First-principles data

| crystal | symmetry | system | theory | remark | result | experimental value |
|---|---|---|---|---|---|---|
| TlSbF6 | R-3 | - | MS1 | - | electron effective mass m* 1.00 m_0 | - |
| BeHg₂Zn₂S₅ | No. 20 | - | HSE06 | - | calculated bandgap energy 1.78 eV | - |
| PbSrSTe | R3m | - | PBEsol | - | bulk elastic modulus 46 GPa | - |
| C2HI5 | Pnma | at 1.5 GPa | r2SCAN+rVV10+SOC | - | electron effective mass m* 0.56 m_0 | - |
| Ti₃NbFe₂ | No. 123 | - | SevenNet-0 (machine-learned potential) | - | Hill-averaged shear modulus G_H 28.55 GPa; isotropic Young's modulus in the Voigt–Reuss–Hill (VRH) scheme 80.99 GPa; elastic stiffness constant C11 221.4 GPa; elastic stiffness constant C12 140.9 GPa; elastic stiffness constant C13 144.6 GPa; elastic stiffness constant C33 189.5 GPa | - |
| Al₃B₃N₄P₂ | No. 156 | - | LDA | - | density of states N(E) averaged over approximately E_F ± 0.4 eV 0.095 states/eV per atom | - |
| cinnabar (HgS) | No. 154 | at 1 GPa | optPBE-vdW | - | volume 25.0 Å^3/atom | HgS (P3221) at ambient pressure: volume 23.55 Å³/atom (diffraction) |
| GdOH | R-3m | +3% biaxial strain in the (0001) plane | HSE06 | - | electron effective mass m* 0.70 m_0 | - |
| Co₂PtCu₂ | No. 166 | - | r2SCAN | - | net magnetic moment μ 0.78 μB per atom | - |
| Ba₃Zn₄Ge₂ | No. 12 | - | PET-MAD-S 1.6 (machine-learned potential) | without LO-TO splitting | ω_max(Γ) 175 cm⁻¹ | - |
| In₃GaN₃Sb | No. 156 | +1.5% uniaxial strain along [0001], other dimensions held | N12 | - | density of states N(E) averaged over approximately E_F ± 0.2 eV 0.200 states/eV per atom | - |
| C₇H₅P | No. 7 | - | TASK | - | calculated bandgap energy 3.72 eV | - |